{"formula": "ordered In₀.₂₅Al₀.₇₅N", "sg": "Cm, monoclinic", "xc": "DFT-PBEsol", "lowest optical phonon at the zone centre (negative if imaginary) [cm⁻¹]": 131.0, "mean electronic relative permittivity": 5.251, "long-wavelength refractive index (mean over directions)": 2.292}
{"formula": "ReNbS₄", "sg": "P6̄m2, hexagonal", "xc": "DFT (LDA)", "density of states within about 0.2 eV of the Fermi level [states/eV per atom]": 0.754, "largest spin moment on one atom [μB]": 0.001}
{"formula": "MoNbS₄", "sg": "P6̄m2, hexagonal", "case": "-0.75% uniaxial strain along [11-20]", "xc": "rev-vdW-DF2", "volume [Å³/atom]": 18.7}
{"formula": "antiperovskite Sc₃BPb", "xc": "PET-MAD-S 1.6 (machine-learned potential)", "remark": "without LO-TO splitting", "highest zone-center phonon [cm-1]": 479}
{"formula": "ordered Sn₀.₁Si₀.₄Ge₀.₅", "sg": "Cm, monoclinic", "case": "+3% uniaxial strain along [001]", "xc": "DFT-PBE", "lattice constant a [Å]": 13.44, "lattice constant b [Å]": 4.020, "lattice constant c [Å]": 10.19, "density [g/cm³]": 4.147, "mean distance to the nearest neighbour [Å]": 2.456, "shortest distance from Si to its first shell of neighbours [Å]": 2.418}
{"formula": "HfTi2SiO8", "sg": "Pmmm", "xc": "DFT-r2SCAN", "longest distance from Ti to its first shell of neighbours [Å]": 2.080}
{"formula": "GeO2", "sg": "C2221", "case": "+2% biaxial strain in the (001) plane, other dimensions held", "xc": "DFT-PBEsol", "remark": "doubtful", "hole mass (harmonic mean over directions) [m_e]": 4.044}
{"formula": "Cu₂CdMgO₄", "sg": "P3m1, trigonal", "xc": "SevenNet-0 (machine-learned potential)", "shear modulus (Hill average) [GPa]": 12.15, "Young's modulus (Hill average) [GPa]": 35.22, "elastic constant C11 [GPa]": 126.9, "elastic constant C12 [GPa]": 119.7, "elastic constant C13 [GPa]": 97.15, "elastic constant C33 [GPa]": 162.5}
{"formula": "Al₂Ni", "sg": "P3̄m1, trigonal", "xc": "EAM (force field)", "remark": "doubtful: it relaxed to a cell whose proportions differ from the given one's by over 8%", "volume [Å³/atom]": 14.8}
{"formula": "B2 CoAl", "sg": "Pm-3m", "xc": "PW91", "density of states within about 0.2 eV of the Fermi level [states/eV per atom]": 0.430, "mean Fermi velocity [10⁵ m/s]": 2.850}
{"formula": "ordered Mg₀.₅Cd₀.₅Se", "sg": "P3m1, trigonal", "xc": "vdW-DF2", "volume [Å³/atom]": 30.5}
{"formula": "PtAs₂", "sg": "Pnnm, orthorhombic", "xc": "DFT-PBEsol", "calculated band gap [eV]": 0.00, "measured": "PtAs2 (Pa-3): band gap = 0.5 eV"}
{"formula": "SnSi₂CGe₂", "sg": "Imm2, orthorhombic", "xc": "PW91", "density of states within about 0.2 eV of the Fermi level [states/eV per atom]": 0.018}
{"formula": "Sb", "sg": "Pm3̄m, cubic", "xc": "r2SCAN+D4", "Poisson's ratio (Hill average)": 0.316, "measured": "Sb (rhombohedral, R-3m): Poisson's ratio = 0.33 (polycrystal, derived from measured elastic moduli)"}
{"formula": "α-B₆O", "xc": "r2SCAN+rVV10", "volume [Å³/atom]": 7.3, "measured": "volume = 7.37 Å³/atom (diffraction)"}
{"formula": "PbB₂GeO₆", "sg": "R3̄, rhombohedral", "xc": "MACE-MPA-0 (machine-learned potential)", "bulk modulus [GPa]": 120}
{"formula": "Mo₂WN₃", "sg": "C2/m, monoclinic", "case": "C2/m order with 33% unlike pairs", "xc": "DFT-PBE", "density of states within about 0.4 eV of the Fermi level [states/eV per atom]": 0.470, "energy relative to the C2/m order with 50% unlike pairs [meV/atom]": 0.835}
{"formula": "GaMnPt₂", "sg": "Fm3̄m, cubic", "xc": "DFT-PBE", "lowest optical phonon at the zone centre (negative if imaginary) [cm⁻¹]": 73.02}
{"formula": "SnSi₅", "sg": "P2₁/m, monoclinic", "xc": "DFT-PBEsol", "volume [Å³/atom]": 22.1}
{"formula": "Ga2Se2Te", "case": "sheet", "xc": "DFT (LDA)", "lattice constant a [Å]": 3.718, "mean distance to the nearest neighbour [Å]": 2.564, "height between the outermost atoms [Å]": 6.434}
{"formula": "MnZrSr₂O₆", "sg": "P4/mmm, tetragonal", "xc": "SevenNet-0 (machine-learned potential)", "remark": "not the ground state", "shear modulus (Hill average) [GPa]": 75.95, "Young's modulus (Hill average) [GPa]": 192.5, "elastic constant C11 [GPa]": 261.1, "elastic constant C12 [GPa]": 75.30, "elastic constant C13 [GPa]": 73.85, "elastic constant C33 [GPa]": 271.8}
{"formula": "face-centered cubic Cu", "xc": "PET-OMat-S (machine-learned potential)", "bulk modulus [GPa]": 145, "measured": "bulk modulus = 138 GPa (fcc)"}
{"formula": "HgBr", "sg": "I4/mmm, tetragonal", "case": "+3.38% shear strain between [110] and [001]", "xc": "r2SCAN+D3(BJ)", "mean distance to the nearest neighbour [Å]": 2.589, "shortest distance from Br to its first shell of neighbours [Å]": 2.589, "longest distance from Br to its first shell of neighbours [Å]": 2.589}
{"formula": "ordered W₀.₅Mo₁.₅N", "sg": "Imm2, orthorhombic", "case": "+1.5% biaxial strain in the (001) plane", "xc": "DFT-PBEsol", "lattice constant a [Å]": 4.244, "lattice constant b [Å]": 4.271, "lattice constant c [Å]": 7.927, "density [g/cm³]": 11.55, "mean distance to the nearest neighbour [Å]": 2.073, "shortest distance from W to its first shell of neighbours [Å]": 2.062}